GW (G₀W₀@r2SCAN) run on Sr2GaNbO6 in I4/m finished: calculated energy band gap = 5.5 eV; vs measured: band gap 3.8 eV (powder, diffuse reflectance)
DFT (r2SCAN) run on Ba3PCl3 in Pm-3m finished: ΔHf = -2.3 eV per atom
r2SCAN+rVV10 run on demicheleite-(Cl) (BiSCl) finished: minimum optical phonon frequency at q = 0 = 27 1/cm, max. Gamma-point phonon frequency (incl. LO/TO splitting) = 310 1/cm, mean polar phonon frequency = 73 1/cm
DFT (r2SCAN) run on Ca2YOF5 in P3m1 finished: cell volume per atom = 13 Å^3/atom
hybrid DFT (HSE06) run on Zn2(SeO3)Cl2 in P2_1/c finished: calculated direct gap Eg^dir = 5.67 eV
derived from perturbation theory for the dielectric response (r2SCAN) run on Bi2Se3 in Cm finished: largest principal refractive index = 5.37, average transverse effective charge of bismuth = 6.77 e
r2SCAN, harmonic run on LaIrGe in I4_1md, element: Ge finished: minimum optical phonon frequency at q = 0 (r2SCAN, imaginary given as negative) = 32 1/cm, ω_max(Γ) (r2SCAN, no LO-TO splitting) = 245 1/cm, r2SCAN frequency of the softest cell-doubling mode (imaginary shown as negative) = 21 1/cm, largest imaginary phonon frequency (r2SCAN, given as negative, 0 if none) = 0 1/cm, r²SCAN maximum phonon frequency ω_max = 246 1/cm, r2SCAN phonon frequency averaged over all modes = 122 1/cm
r2SCAN+rVV10 run on RbCu3Cl4 in I222 finished: net magnetic moment μ = 0.0 μB per atom
hybrid DFT (HSE06) run on HfZnP2 in P3m1 finished: ρ_calc = 6.45 g/cm^3
r2SCAN+rVV10 run on SnI3F in R3m finished: net magnetic moment μ = 0.0 μB per atom
r2SCAN+rVV10 run on SrZnI4 in I222 finished: ρ_calc = 4.71 g/cm^3, cohesive energy = 2.84 eV per atom
DFT (r2SCAN) run on Na2BeSiSe4 in I-42m finished: ΔHf = -0.9 eV per atom
DFT (r2SCAN) run on LiPd3In in Pm-3m finished: net magnetic moment μ = 0.0 μB per atom
DFT (r2SCAN) run on beta-AgIO3 finished: electronic contribution to the dielectric constant = 4.72
DFT (r2SCAN) run on InBr in Cmcm finished: net magnetic moment μ = 0.0 μB per atom
r2SCAN+rVV10 run on GeTe in Pmc2_1 finished: ρ_calc = 6.19 g/cm^3, cohesive energy = 3.32 eV per atom; vs measured: GeTe (R3m): cohesive energy 589 kJ/mol, or 3.05 eV per atom (heats of formation); GeTe (rhombohedral, low-temperature, R3m): density 6.2 g/cm³ (experimental density)